Task: estimate the r²SCAN result for Sn2Te3 [R-3m] (+1.2% isotropic strain within the (0001) plane).
Answer: density of states within about 0.2 eV of the Fermi energy 0.490 states/eV per atom

Q: What does LDA (VWN) give for VZrS2Se2 [P-3m1]?
A: The magnetic moment per atom is 0.15 Bohr magnetons per atom.

Task: estimate the PBEsol result for ordered Sc0.4In0.2Ga0.4N [P-1] (P-1 configuration, 44% heteroatomic pairs).
Answer: enthalpy of formation -0.82 eV per atom

Q: What does r²SCAN give for ScPt2Cd [Fm-3m]?
A: The density of states within about 0.2 eV of the Fermi energy is 0.442 states/eV per atom and the ⟨vF⟩ is 8.009 10⁵ m/s.

Q: What does N12 give for C16H24F4CuN2 [C2]?
A: The magnetic moment per atom is 0.02 Bohr magnetons per atom.

Task: estimate the PBEsol result for MnAu2Sn [Fm-3m].
Answer: enthalpy of formation 0.00 eV per atom

Task: estimate the vdW-DF2 result for GaGe [F-43m].
Answer: cell volume per atom 27.7 Å^3/atom

Q: What does HSE06 give for ordered Hf1.5Ti0.5N [Amm2] (-0.5% isotropic strain within the (001) plane)?
A: The calculated band gap is 0.00 eV.

Q: What does SevenNet-0 (machine-learned potential) give for Nb3WTi2C6 [C2/m]?
A: The lowest q = 0 optical phonon frequency ν_opt (minus sign if imaginary) is 83.94 cm-1.

Task: estimate the HSE06 result for cubic perovskite RbCaH3.
Answer: cell volume per atom 18.6 Å^3/atom
Experiment gives it a volume of 18.80 Å³/atom (diffraction).

Task: estimate the DD-PBE0 result for HfTi2GeO8 [Cmmm] (at the lattice parameters of HfSn2GeO8).
Answer: calculated band gap 3.06 eV

Task: estimate the PET-OMat-S+D3(BJ) (machine-learned potential) result for ordered Hf0.25Zr0.75S0.75Se1.25 [Cm] (under an applied pressure of 4 GPa).
Answer: cell volume per atom 21.6 Å^3/atom

Q: What does MS2 give for In8Al2P8BiSb [Pm] (+2% isotropic strain within the (010) plane)?
A: The calculated band gap is 0.00 eV.

Task: estimate the HSE06 result for Ni3Au2Ga2 [C2/m] (at the lattice parameters of Pd3Au2Ga2).
Answer: calculated band gap 0.00 eV

Task: estimate the HSE12s result for NbMo5 [P-3m1].
Answer: density of states within about 0.2 eV of the Fermi energy 0.454 states/eV per atom

Q: What does PBE0 give for LaScOSe2 [P4/nmm]?
A: The calculated Eg^dir is 1.594 eV.

Q: What does MACE-MPA-0 (machine-learned potential) give for ordered In0.8Al0.2P0.6Sb0.4 [Imm2]?
A: The shear modulus (VRH average) is 23.63 GPa, the E_Hill is 62.41 GPa, the Poisson's ratio from the Hill-averaged bulk and shear moduli is 0.321, the Vickers hardness (empirical model) is 3.568 GPa, the vL (polycrystal) is 4.336 km/s and the transverse elastic wave velocity in the polycrystal is 2.229 km/s.

Task: estimate the mBEEF result for IrNTe [P21/c].
Answer: cell volume per atom 15.2 Å^3/atom

Task: estimate the PBEsol result for LaYBi2 [P4/mmm].
Answer: density of states within about 0.2 eV of the Fermi energy 0.140 states/eV per atom, shear modulus (VRH average) 30.15 GPa, E_Hill 76.55 GPa, elastic constant C11 93.94 GPa, elastic constant C12 58.32 GPa and elastic constant C13 13.55 GPa

Q: What does LDA give for Ti2TaVN2 [P4mm] (-1.5% isotropic strain within the (100) plane)?
A: The calculated band gap is 0.00 eV.

Q: What does HSE06 give for Ti3Ni4 [I4/mmm]?
A: The cell volume per atom is 12.9 Å^3/atom.
As measured, Ti3Ni4 (R-3) has a volume of 13.03 Å³/atom (293 K, diffraction).

Q: What does GFN1-xTB (tight binding) give for Al5GaP5As [Pmm2]?
A: The cell volume per atom is 21.6 Å^3/atom.

Q: What does r²SCAN give for CaGaP2O8 [C2/m]?
A: The crystal density is 3.470 g/cc, the mean NN distance is 1.632 Å, the lattice constant a is 7.932 Å, the unit cell dimension b is 5.189 Å, the c-axis length is 6.973 Å and the β angle of the conventional unit cell is 91.41 degrees.

Q: What does LDA give for A15 Nb3Si [Pm-3n] (-2.4% isotropic strain within the (111) plane)?
A: The density of states within about 0.2 eV of the Fermi energy is 1.204 states/eV per atom, the E(ε) − E(0) is 19.11 meV/atom and the ⟨σ∥⟩ (tension positive) is -8.346 GPa.

Q: What does HSE06 give for Al2Ga2BP5 [R3m] (R3m configuration, 29% heteroatomic pairs)?
A: The enthalpy of formation is -0.42 eV per atom.

Task: estimate the PBEsol result for Ni6Al5Ge [Cmmm].
Answer: enthalpy of formation -0.60 eV per atom

Task: estimate the HSE06 result for ordered RbPt2Se0.5S2.5 [Cm].
Answer: cell volume per atom 25.1 Å^3/atom

Task: estimate the PBEsol+D3(BJ) result for Cs5AgAs2 [R-3m].
Answer: cell volume per atom 36.0 Å^3/atom

Q: What does r²SCAN give for MgScAlHfO6 [R3] (on the lattice of MgAlGaHfO6) (remark: doubtful)?
A: The direction-averaged hole mass mh (harmonic mean) is 1.252 mₑ.

Task: estimate the rVV10 result for SrSb4O6Br2 [I4/mmm] (remark: without LO-TO splitting).
Answer: ω_max(Γ) 472 cm-1

Task: estimate the rev-vdW-DF2 result for Ge2S3 [R-3].
Answer: cell volume per atom 20.6 Å^3/atom

Q: What does vdW-DF2 give for MgIrSn2 [Cmcm]?
A: The cell volume per atom is 23.0 Å^3/atom.